Ag3AlS4 (space group I-42m) was studied in PBEsol, where its cell volume per atom equals 21.3 Å^3/atom. Mn3GeSn2 (space group P6/mmm) (moments aligned ferromagnetically) was studied in TPSS, where its cell volume per atom equals 17.4 Å^3/atom. TlAt (space group Fm-3m) was studied in PBEsol, where its cell volume per atom equals 42.5 Å^3/atom. Within LDA, Co3PtNi2 (space group P3m1) is found to have a cell volume per atom of 11.1 Å^3/atom. Hf3Zr3FeSb2 (space group P-62m) was studied in r2SCAN+rVV10, where its cell volume per atom equals 20.7 Å^3/atom. MgPd4Ag4 (space group I4/mmm) ((110) plane strained biaxially by +1.5%) was studied in EAM (force field), where its cell volume per atom equals 16.6 Å^3/atom. defect chalcopyrite CdAl2Se4 ((001) plane strained biaxially by +0.8%) was studied in r2SCAN, where its cell volume per atom equals 26.2 Å^3/atom. When unstrained CdAl2Se4 (I-4) is measured, the volume is 25.20 Å³/atom (diffraction). Within r2SCAN, ZrRh (space group Pm-3m) is found to have a cell volume per atom of 17.7 Å^3/atom. Experimentally, it has a volume of 17.24 Å³/atom (diffraction). Within GFN1-xTB (tight binding), In4AlP4Sb (space group R3m) (uniaxial strain ε = +1% along [0001]) is found to have a cell volume per atom of 26.5 Å^3/atom. Ag5FCl4 (space group I4/mmm) ((001) plane strained biaxially by +1.2%) was studied in PBEsol, where its cell volume per atom equals 20.6 Å^3/atom. Within optPBE-vdW, NbAu6Ag (space group C2/m) is found to have a cell volume per atom of 18.1 Å^3/atom. Within MS-B86bl, PdCo3GeSi3 (space group R3) is found to have a cell volume per atom of 11.7 Å^3/atom. Al5Ga2P6As (space group R3m) (under 2 GPa pressure) was studied in HSE06, where its cell volume per atom equals 20.3 Å^3/atom. Within PBEsol, γ-TaNO ((100) plane strained biaxially by +1.6%) is found to have a cell volume per atom of 13.6 Å^3/atom. Experimentally, unstrained TaNO (C2/m) has a volume of 13.51 Å³/atom (diffraction). Sc5RuPd4 (space group P4/mmm) was studied in SevenNet-l3i5 (machine-learned potential), where its cell volume per atom equals 17.9 Å^3/atom. In4PAs3 (space group Amm2) was studied in rSCAN, where its cell volume per atom equals 27.8 Å^3/atom. TiSe2 (space group R-3m) (under 4 GPa pressure) was studied in HSE06+D3(BJ), where its cell volume per atom equals 20.6 Å^3/atom. Measurements on TiSe2 (P-3m1) at ambient pressure find a volume of 21.80 Å³/atom (diffraction). Ba3GeAlSn2 (space group Imm2) (uniaxial strain ε = -4.5% along [100]) was studied in PBEsol, where its cell volume per atom equals 32.7 Å^3/atom. Within r2SCAN, SrCaNI (space group P-6m2) is found to have a cell volume per atom of 24.9 Å^3/atom. V (space group Fm-3m) was studied in r2SCAN, where its cell volume per atom equals 13.8 Å^3/atom. Measurements on V (Im-3m) find a volume of 13.88 Å³/atom (diffraction). Within LDA, Ba2AgAuTe2F2 (space group P-4m2) is found to have a cell volume per atom of 22.8 Å^3/atom. Within rev-vdW-DF2, Ba2SnI6 (space group R-3m) is found to have a cell volume per atom of 47.4 Å^3/atom. Cr2B3 (space group Cmcm) (uniaxial strain ε = +0.5% along [010]) was studied in SevenNet-l3i5 (machine-learned potential), where its cell volume per atom equals 7.9 Å^3/atom. As measured, unstrained Cr2B3 (Cmcm) has a volume of 8.10 Å³/atom (diffraction). Ge3Si2C (space group Cm) ((001) plane strained biaxially by +2%) was studied in r2SCAN, where its cell volume per atom equals 18.1 Å^3/atom.